| crystal | space group | case | experiment | theory | remark | atomic volume [A^3/atom] |
|---|---|---|---|---|---|---|
| Ga3PSb2 | P3m1 | - | - | PET-OMat-S (machine-learned potential) | - | 26.9 |
| Bi3SbO4F4 | Cm | - | - | vdW-DF3-opt1 | - | 14.5 |
| BaMn2PAs | I4mm | - | - | HSE06 | doubtful: it relaxed to a cell whose proportions differ from the given one's by over 8% | 24.2 |
| hexagonal-diamond germanium | - | +3% axial strain in the [1-100] direction | unstrained Ge (Fd-3m): volume 22.64 Å³/atom (298 K, diffraction) | PBEsol | - | 23.2 |
| AgBiOTe | P4/nmm | - | - | MS-B86bl | - | 21.1 |
| BaCaF4 | I41/amd | - | - | r2SCAN | - | 16.5 |
| Cu2NiPt | P4/mmm | - | - | MACE-MPA-0 (machine-learned potential) | - | 12.7 |
| GaAl2N3 | P-3m1 | at 2 GPa | - | SevenNet-0 (machine-learned potential) | - | 8.6 |
| PbSnSSe | R-3m | (0001)-plane biaxial strain: -3% | - | PBEsol | - | 25.2 |
| Cu2Co | P-3m1 | - | - | PBEsol | - | 11.1 |
| alpha-cadmium sulfate | - | - | volume 12.12 Å³/atom (diffraction) | PET-OMAD-S (machine-learned potential) | - | 12.3 |
| Sr2RuTlO6 | Fm-3m | - | - | SCAN+rVV10 | not the ground state | 13.7 |
| CsI2 | C2/m | - | - | r2SCAN | - | 55.7 |
| Sc4P3N | Pm-3m | - | - | PBEsol | - | 16.5 |
| ordered LaOCl0.5I0.5 | P4mm | - | - | PBEsol+D3 | doubtful: it relaxed to a cell whose proportions differ from the given one's by over 8% | 21.5 |
| CdI2-type tin diselenide | - | - | volume 25.64 Å³/atom (diffraction) | LDA | - | 24.7 |
| Nb2V3Al | R-3m | (11-20)-plane biaxial strain: +1.2% | - | r2SCAN+SOC | - | 15.4 |
| Rh2AuAl | P4/mmm | - | - | WC | - | 14.6 |
| TiAg2In | P4mm | - | - | PBEsol | - | 17.6 |
| AuCuAl2Se4 | I-4 | - | - | HSE06 | - | 23.0 |
| Fe6Co4NiPd | C2/m | - | - | PET-OMat-S (machine-learned potential) | - | 11.9 |
| ordered Ge0.625Si0.375 | Cm | (010)-plane biaxial strain: +1% | - | HSE06 | - | 22.1 |
| GaAl5SbAs5 | P3m1 | - | - | GFN1-xTB (tight binding) | - | 22.6 |
| Zr3N | P6322 | - | - | HSE06 | - | 18.1 |
| Cu3AsSe4 | P-43m | - | - | PET-OMAD-S (machine-learned potential) | - | 21.0 |
| BeHgS2 | Cm | (001)-plane biaxial strain: +0.75% | - | r2SCAN | - | 19.5 |
| SiC | P-6m2 | -1% uniaxial strain along [11-20] | unstrained SiC (R3m): volume 10.33 Å³/atom (diffraction) | GFN1-xTB (tight binding) | - | 15.9 |
| BaO2 (barium peroxide) | Immm | - | BaO2 (I4/mmm): volume 16.52 Å³/atom (diffraction) | PBEsol | - | 17.8 |
| Y2ZnSb4 | P-4m2 | - | - | optB88-vdW | - | 27.2 |
| TiHf2 | Cmmm | - | - | BEEF-vdW | - | 20.7 |
| Cu2AlGaO4 | P-3m1 | 1 + 1 superlattice | - | PET-MAD-S 1.6 (machine-learned potential) | - | 10.4 |
| As4O2Se3S | P1 | - | - | PBEsol+D3(BJ) | doubtful: this method may have relaxed the cell to another structure than the given one | 18.7 |